First-principles data

| formula | space group | case | functional | remark | result | lab value |
|---|---|---|---|---|---|---|
| ordered LiTa0.5Nb0.5O3 | C2, no. 5 | -4.5% (001) biaxial strain | PBE | - | E_strained − E_unstrained 42.80 meV per atom; direction-averaged in-plane stress σip (positive for tension) -13.01 GPa | - |
| MgZn2O3 | R3 | - | GW (G0W0@PBEsol) | - | calculated band gap 2.93 eV | MgZn2O3 (alloy, P63mc): band gap 3.99 eV (film, optical transmission) |
| In2AlSbAs2 | P3m1, no. 156 | +0.8% (0001) biaxial strain | PBEsol | without LO-TO splitting | highest phonon wavenumber at q = 0 (without LO–TO splitting) 339 cm^-1 | - |
| ScInO3 | R32, no. 155 | under biaxial strain of +3% in the (0001) plane, other dimensions fixed | PBE | doubtful | hole effective mass (harmonic mean over directions) 1.629 m_0 | - |
| ZrMn6Al3As3 | P-6m2, no. 187 | +1.5% (0001) biaxial strain | SCAN | - | calculated band gap 0.00 eV | - |
| ordered CdS0.6Se0.4 | R3m, no. 160 | - | PBEsol | - | cell volume per atom 26.1 Å^3/atom | - |
| TiSiC2 | P3m1, no. 156 | +1% (0001) biaxial strain | PW91 | - | calculated smallest direct gap 1.184 eV | - |
| wurtzite CuCl | P63mc | -0.8% uniaxial strain along [1-100] | GFN1-xTB (tight binding) | - | conduction-band effective mass 0.40 m_0 | unstrained CuCl (cubic (Td), F-43m): electron mass 0.4 m_e (single crystal) |